Computed values

formula	space group	case	method	remark	result	measured
CsRb4F5	C2/m, No. 12	-	DFT-PBEsol	-	mean electronic relative permittivity 2.210; long-wavelength refractive index (mean over directions) 1.487	-
HgZn4Te5	R3m, No. 160	under 1.5 GPa	DFT-r2SCAN	-	volume 29 Å³/atom	-
HfSiO4 (hafnium silicate)	I4_1/amd, No. 141	ε_biax = +2% in the (100) plane	OFR2	-	volume 11 Å³/atom	unstrained HfSiO4 (I41/amd): volume 10.73 Å³/atom (diffraction)
CsGaTe2	C2/c, No. 15	-	DFT-PBEsol	-	lattice constant a 8.060 Å; lattice constant b 12.87 Å; lattice constant c 6.661 Å; density 4.854 g/cm³; mean distance to the nearest neighbour 2.949 Å; β of the conventional cell 114.9 °	-
In3GaPSb3	Pm, No. 6	+4.5% shear, axes [001] and [010]	DFT-r2SCAN	without LO-TO splitting	highest zone-center phonon 284 cm-1	-
Zr3PdCu2Al3	P-62m, No. 189	-	MACE-MPA-0 (machine-learned potential)	-	shear modulus (Hill average) 53.61 GPa; Young's modulus (Hill average) 138.7 GPa; elastic constant C11 170.7 GPa; elastic constant C12 65.67 GPa; elastic constant C13 92.91 GPa; elastic constant C33 164.1 GPa	-
TaNbGe	Fmmm, No. 69	-	r2SCAN+SOC	-	formation energy -0.4 eV/atom	-
YScSn2	Amm2, No. 38	-	DFT-PBEsol	-	calculated band gap 0.0 eV	-
HfTaInAl	P4mm, No. 99	-	DFT-PBEsol	-	density of states within about 0.2 eV of the Fermi level 0.494 states/eV per atom; shear modulus (Hill average) 65.12 GPa; Young's modulus (Hill average) 167.8 GPa; elastic constant C11 253.5 GPa; elastic constant C12 64.75 GPa; elastic constant C13 87.36 GPa	-
Zr3Pt	Pm-3n, No. 223	-	DFT-PBEsol	doubtful: the average over energy may be far from the value at the Fermi level itself, and can even change the other way	density of states within about 0.2 eV of the Fermi level 1.127 states/eV per atom	-
rosiaite-type calcium metaantimonate	-	-	mBJ	-	electron effective mass 0.57 m_e	-
CaZnP	C2/m, No. 12	+2% axial strain in the [010] direction	DFT-r2SCAN	-	lowest optical phonon at the zone centre (negative if imaginary) 120.7 cm⁻¹	-
BaPd2	P6/mmm, No. 191	-	DFT-PBEsol	without LO-TO splitting	highest zone-center phonon 217 cm-1	-
CaNi3B	P4mm, No. 99	-	DFT-r2SCAN	-	volume 12 Å³/atom	-
Hf2TiNbGe2	P-4m2, No. 115	-	DFT-PBEsol	-	resistivity at 300 K 27 μΩ cm	-
In2SSe2	Cm, No. 8	-	DFT-HSE06	-	volume 29 Å³/atom	-
Sn7C	P-43m	+4.5% shear strain between [001] and [110]	PET-MAD-S 1.6 (machine-learned potential)	without LO-TO splitting	highest zone-center phonon 461 cm-1	-
Cd3Sc3As3SeS2	Cm, No. 8	-	DFT-r2SCAN	doubtful	hole mass (harmonic mean over directions) 1.690 m_e	-
Ga5Al3Sb8	Amm2, No. 38	-	DFT-r2SCAN	doubtful	electron effective mass 0.14 m_e	-
AsCrF6	R-3, No. 148	-	DFT-PBEsol	-	formation energy -2.3 eV/atom	-
SnC5Si2	Amm2, No. 38	-	DFT-HSE06	-	volume 13 Å³/atom	-
RbYLuF7	Amm2, No. 38	-	PET-MAD-S 1.6+D3(BJ) (machine-learned potential)	without LO-TO splitting	highest zone-center phonon 514 cm-1	-
WAu3	P63/mmc	-	DFT-HSE06	-	calculated band gap 0.0 eV	-
RbCsIn2Se4	P-6m2, No. 187	-	LDA (VWN)	-	calculated smallest direct gap 1.011 eV	-
Al5NAs3Sb	Cm	-	DFT-r2SCAN	-	calculated band gap 0.0 eV	-
La3Y3Bi3Te2Se	Cm, No. 8	under 3 GPa	DFT-r2SCAN	-	volume 31 Å³/atom	-
PbO2 (lead dioxide)	I4_1/amd, No. 141	ε_biax = -3% in the (100) plane	DFT (LDA)	doubtful: the gap is so narrow that the bands may be crossed or inverted	calculated smallest direct gap 0.296 eV	-
Bi2Se5	C2/m, No. 12	-	HSE06+D3(BJ)	-	calculated band gap 0.0 eV	-
AgSbF6 (silver hexafluoroantimonate)	R-3, No. 148	-	DFT-PBEsol	doubtful	volume 18 Å³/atom	AgSbF6 (Ia-3): volume 14.70 Å³/atom (diffraction)
CsNbBr6 (cesium hexabromoniobate(V))	R-3m, No. 166	-	PET-MAD-S 1.6 (machine-learned potential)	without LO-TO splitting	highest zone-center phonon 233 cm-1	-
ZnAlBTe4	I-4, No. 82	-	DFT-HSE06	-	calculated smallest direct gap 2.398 eV	-
LaPdIn2	Fm-3m	-	MS1	doubtful: the cell and its end members may not have kept one structure	energy of mixing from PdIn and LaIn in the Pm-3m structure 70.34 meV/atom	-